Calculated properties

HfIrCu [Cmcm], -0.75% biaxial strain in the (010) plane; PET-MAD-S 1.6 (machine-learned potential); ΔE vs. the undeformed cell: 1.701 meV per atom; mean in-plane stress (negative in compression): -2.186 GPa
ZnNaAsO4 [I-4], +2% strain applied along the [100] axis; PBEsol (remark: without LO-TO splitting); maximum zone-center phonon frequency (no LO-TO splitting): 806 1/cm
Fe5Sn [Cmmm]; PBEsol; bulk modulus: 158 GPa
NiSi2P3 [Imm2], +2% strain applied along the [100] axis; r2SCAN; cell length a: 3.578 Å; b lattice parameter: 11.07 Å; c lattice constant: 5.242 Å; crystal density: 3.323 g/cm3; avg. NN distance rNN: 2.210 Å; shortest bond length from P to its first coordination sphere: 2.180 Å [measured: NiSi2P3 (Imm2): a = 3.505, b = 11.071, c = 5.307 Å (X-ray diffraction, on the paper's own axes)]
AlAgSeTe [I212121]; PET-MAD-S 1.6 (machine-learned potential); lowest Γ-point phonon frequency excluding acoustic modes (imaginary reported as negative): 29.19 1/cm
Al7P5Sb2 [R3m]; r2SCAN+D4; V/N: 22.6 Å³ per atom
ordered CoSi0.75Ge1.25 [P-43m]; PBEsol; bulk modulus: 150 GPa
PtN2O2 [R-3m], under 2 GPa; rVV10 (remark: without LO-TO splitting); maximum zone-center phonon frequency (no LO-TO splitting): 2416 1/cm
MoLuO4F [P-1]; r2SCAN; enthalpy of formation: -3.02 eV/atom
Pd2Na [Fd-3m]; PBEsol (remark: without LO-TO splitting); maximum zone-center phonon frequency (no LO-TO splitting): 282 1/cm
ZnRh2Mo [I4/mmm], using the TaRh2Zn cell parameters; WC; density of states within about 0.2 eV of the Fermi energy: 0.988 states/eV per atom; ⟨vF⟩: 2.774 10⁵ m/s
TiW3 [Immm], on the lattice of TiCr3; HSE06; computed Eg: 0.00 eV
ordered Cs0.5K0.5HI2 [I422]; r2SCAN; computed Eg: 4.23 eV
SnAlTe3 [P-31m], ε_biax = -1% in the (0001) plane; LDA; V/N: 30.1 Å³ per atom
PtCo4 [I4/m]; PET-OMat-S (machine-learned potential); V/N: 11.9 Å³ per atom
GaAgTe2 [I-42d], uniaxial [110] strain of -2.25%, laterally clamped; PBEsol (remark: without LO-TO splitting); maximum zone-center phonon frequency (no LO-TO splitting): 208 1/cm
Rh3Si2 [C2/m]; MACE-MPA-0 (machine-learned potential); highest Gamma-point phonon wavenumber of the calculated cell: 394.8 1/cm
In2MgCl4 [C2/m]; LDA (remark: doubtful: it includes the strain energy of another functional's geometry); enthalpy of formation: -1.39 eV/atom
tetragonal WSrO4, +0.75% strain applied along the [110] axis; PBEsol (remark: without LO-TO splitting); maximum zone-center phonon frequency (no LO-TO splitting): 914 1/cm [measured: unstrained WSrO4 (I41/a): highest zone-centre phonon 921 cm⁻¹ (room-temperature Raman scattering)]
ScTiFe4 [F-43m]; optB88-vdW (remark: doubtful); enthalpy of formation: -0.32 eV/atom
Bi2O2Se [I4/mmm]; LDA (VWN); computed Eg: 0.34 eV
WPbBaO6 [P312], under 4 GPa; HSE06; computed min. direct gap: 2.731 eV
Sb2TlO4F [C2/m]; PBEsol; enthalpy of formation: -1.23 eV/atom
CuSbN2 [I-42d]; LDA; computed Eg: 0.00 eV
Sc2SbTe [P4/mmm]; LDA; enthalpy of formation: -1.16 eV/atom
ZnBeSe2 [Pmc21]; PBEsol+D3; computed Eg: 2.44 eV
ordered Ge0.5Si2.5C [P3m1]; MACE-MPA-0 (machine-learned potential); V/N: 15.1 Å³ per atom
Zr2CB [P4mm]; SCAN; density of states within about 0.4 eV of the Fermi energy: 0.361 states/eV per atom
ZnCaSi2N4 [I-4]; PBEsol+U; computed Eg: 2.78 eV
Ti2NbHfN4 [Cmmm]; TM; density of states within about 0.2 eV of the Fermi energy: 0.421 states/eV per atom
ordered Hf1.5Ti0.5Ge [Fmm2]; PBEsol (remark: without LO-TO splitting); maximum zone-center phonon frequency (no LO-TO splitting): 279 1/cm
PdNb3 [Cmmm]; PBEsol+DMFT; largest long-lived d-shell local moment in the paramagnetic state: 0.121 μ_B; largest equal-time local magnetic moment of any d shell: 1.752 μ_B; ratio of the quasiparticle effective mass to the band mass: 1.112